DFT results

compound  symmetry  functional  calculated band gap [eV]  measured
NO3PSi  P1  DFT (r2SCAN)  5.95  -
BSe  P63/mmc  HSE06+D3  2.13  -
Cu3GeO4  C2/m  hybrid DFT (HSE06)  2.17  -
AlBO3  C2/m  hybrid DFT (HSE06)  8.31  -
AlInMgO8Zn4  P21/c  hybrid DFT (HSE06)  3.05  -
GeNaO4Rh  P21/m  hybrid DFT (HSE06)  3.68  -
sternbergite (AgFe2S3)  -  hybrid DFT (HSE06)  2.21  -
Cd3Na2O10Si3  C2/c  DFT (r2SCAN)  3.16  -
Sr4Si4C3  P21  hybrid DFT (HSE06)  1.04  -
Pt2Re  P-3m1  optB86b-vdW  0.00  -
LaMg2N4Ta  P3121  DD-RSH-CAM with spin-orbit coupling  3.86  -
Cu2K2S4Th  C2/m  hybrid DFT (HSE06)  1.89  optical gap 2.17 eV (at an unstated temperature, by optical spectroscopy)
Lu2Sn4O7  P21  hybrid DFT (HSE06)  2.59  -
Hg3S4Tl2  C2/c  hybrid DFT (HSE06)  2.32  optical gap 2.05 eV (at an unstated temperature)
β-I3In  -  hybrid DFT (HSE06)  3.22  optical gap 2.71 eV (from a Tauc plot for indirect transitions, at an unstated temperature, by diffuse reflectance, on a powder)
AcGaN2  P3121  DD-r²SCANH with spin-orbit coupling  3.31  -
O6PbTaTlZr  R3m  hybrid DFT (HSE06)  3.04  -
AsRhSe  P213  hybrid DFT (HSE06)  1.53  -
Al8Bi3La5O24  R3  DFT (r2SCAN)  4.11  -
Cu2S4SiSn  P31  hybrid DFT (HSE06)  2.43  -
Lu2PoS2  Immm  hybrid DFT (HSE06)  2.05  -
WB2S4  P-3m1  hybrid DFT (HSE06)  1.87  -
HfO8TiZr2  P21  hybrid DFT (HSE06)  4.07  -
Ti6Si2N  P-62m  DFT (PBEsol)  0.00  -